{"compound": "Y2Ti2O7", "space_group": "C2/m", "method": "r2SCAN meta-GGA", "K/G": 3.37, "compressional wave velocity [km s⁻¹]": 6.72, "sound velocity vT (shear mode) [km s⁻¹]": 3.10, "average sound velocity [km s⁻¹]": 3.49, "Debye temperature [K]": 424, "minimum lattice thermal conductivity [W/m-K]": 1.2}
{"compound": "ScIrH3", "space_group": "Cmcm", "method": "r2SCAN meta-GGA", "reflectance trough wavelength [nm]": 540, "reflectance R(λ_dip) [%]": 34}
{"compound": "Na3GaCr2S6", "space_group": "C2/m", "method": "r2SCAN meta-GGA", "energy above the ground-state hull [meV atom⁻¹]": 39, "cohesive energy [eV per atom]": 3.75, "density [g/cm3]": 3.33}
{"compound": "Ni2O6Sr3", "space_group": "No. 139", "method": "r2SCAN+U", "Ni 3d orbital occupancy per atom": 8.1, "occupied Ni 3d band centre relative to EF [eV]": -3.47, "O 2p orbital occupancy per atom": 5.2, "occupied O 2p band centre relative to EF [eV]": -2.14}
{"compound": "Al8VZn2", "space_group": "No. 12", "method": "r2SCAN meta-GGA", "average atomic basin volume of vanadium from Bader analysis [Å³]": 13.8, "average atomic basin volume of zinc from Bader analysis [Å³]": 17.1, "average atomic basin volume of aluminum from Bader analysis [Å³]": 15.2}
{"compound": "K2O4W", "space_group": "No. 12", "method": "r2SCAN meta-GGA", "atomic volume [Å³ per atom]": 18.3, "experimental value": "volume = 18.36 Å³/atom (diffraction)"}
{"compound": "AgEu", "space_group": "No. 62", "method": "r2SCAN meta-GGA", "magnetic moment [μB/atom]": 3.69}
{"compound": "Fe6Si", "space_group": "No. 166", "method": "r2SCAN meta-GGA", "Fe 3d orbital occupancy per atom": 6.8, "occupied Fe 3d band centre relative to EF [eV]": -2.52, "Si 3p orbital occupancy per atom": 3.3, "occupied Si 3p band centre relative to EF [eV]": -4.64}
{"compound": "CuHfInS2Se", "space_group": "No. 63", "method": "r2SCAN meta-GGA", "Cu 3d orbital occupancy per atom": 9.7, "VBM-referenced center of mass of the occupied Cu 3d partial DOS [eV]": -2.62, "In 5s orbital occupancy per atom": 1.9, "VBM-referenced center of mass of the occupied In 5s partial DOS [eV]": -3.43, "In 5p orbital occupancy per atom": 0.9, "Hf 5d orbital occupancy per atom": 2.7}
{"compound": "In5Te6", "space_group": "No. 12", "method": "r2SCAN+rVV10", "G [GPa]": 23.0, "E [GPa]": 58.7, "Poisson's ratio σ": 0.28, "density [g/cm3]": 6.65, "K [GPa]": 43.6, "elastic anisotropy (universal index)": 0.26}
{"compound": "Au2CaF8", "space_group": "No. 58", "method": "r2SCAN meta-GGA", "shortest Au–F bond length [angstrom]": 1.93, "shortest Ca–F bond length [angstrom]": 2.29}
{"compound": "Cl2CuFeI2", "space_group": "No. 5", "method": "r2SCAN+U+rVV10 shifted to the HSE06 gap", "n(0)": 2.27, "high-frequency dielectric constant ε∞": 5.18, "index of refraction at 589 nm": 3.11, "birefringence Δn at long wavelengths": 0.156, "Δn at 589 nm": 0.711, "photon energy at which the direct absorption coefficient reaches 1 μm⁻¹ [eV]": 1.90}